Computed values

Compound  Symmetry  System  Theory  Remark  Result  measured
Sr2SnO4  Cmce  Bi substituting for Sn, 1 in 4  B1WC  -  calculated width of the largest electronic gap close to EF 1.996 eV; calculated energy gap between occupied and unoccupied states 1.018 eV; total magnetization of the cell 1 μ_B; highest spin moment of any atom 0.188 μ_B  undoped Sr2SnO4 (Cmce): optical gap 4.6 eV (roughly, at an unstated temperature, by optical absorption)
lisiguangite (CuPtBiS3)  -  (001) face, film thickness 18.7 Å  r2SCAN  -  electron affinity (EA) 4.3 eV  -
C14 TaCo2  -  Hf incorporated on the Co sublattice (site 1 of 2), site fraction 1/24  HSE06  -  electronic DOS in a window of about ±0.4 eV centered on the Fermi energy 0.495 states/eV per atom; electron spin polarization in an energy window around EF 23.56 %; total magnetization of the cell 46.71 μ_B; highest spin moment of any atom 2.184 μ_B  -
orthorhombic mercury selenide(100) surface  Pmn21  film thickness 7.9 Å  HSE06  doubtful: a label or description may not fit the structure that was computed  calculated Eg (direct) 1.139 eV  bulk HgSe (F-43m): band gap 0.0 eV (zero-gap material)
L12 FePd3(311) surface  -  film thickness 6.9 Å  TM  -  net spin moment 1.1 μB/atom  -
monoclinic HfSn2PtS8  C2/m  -  r2SCAN  -  cell length a 12.52 angstrom; cell length b 7.389 angstrom; lattice parameter c 7.121 angstrom  -
rhombohedral Zr2S3(11-20) surface  R-3  film thickness 6.1 Å  LDA  -  electronic DOS in a window of about ±0.2 eV centered on the Fermi energy 0.397 states/eV per atom  -
A15 Mo3Al  Pm-3n  Ag incorporated on the Mo sublattice, site fraction 1/24  PBEsol  -  electronic DOS in a window of about ±0.4 eV centered on the Fermi energy 0.535 states/eV per atom  -
Mg2Hg8SeS7Te2  C2  -  HSE06  -  calculated band gap 0.3 eV  -
rhombohedral MgPbF6  R-3  -  GW (G0W0 from HSE06)  doubtful  calculated width of the largest electronic gap close to EF 7.644 eV  -
rhombohedral CaMgAu2(11-20) surface  R-3m  film thickness 11.6 Å  HSE06  -  calculated band gap 0.0 eV  -
tetragonal ZrTiPd  P4/nmm  Sc incorporated on the Zr sublattice, site fraction 1/8  PBEsol  -  electronic DOS in a window of about ±0.4 eV centered on the Fermi energy 0.852 states/eV per atom  -
triclinic Na2Ge3P3  P-1  Te incorporated on the P sublattice (site 3 of 3), site fraction 1/18  WC  -  calculated width of the largest electronic gap close to EF 0.940 eV; calculated energy gap between occupied and unoccupied states 0.000 eV  -
tetragonal Ba2Pt3AuGa4  P-4m2  neutral Au self-interstitial, cell size N_atoms = 30  r²SCAN+SOC  -  electronic DOS in a window of about ±0.4 eV centered on the Fermi energy 0.465 states/eV per atom  -
monoclinic Pd4AuIn  C2/m  -  PET-MAD-S 1.6 (machine-learned potential)  -  ΔEf -0.4 eV per atom  -
CuPSe  Pnma  -  r2SCAN  -  V/N 19 Å³ per atom  -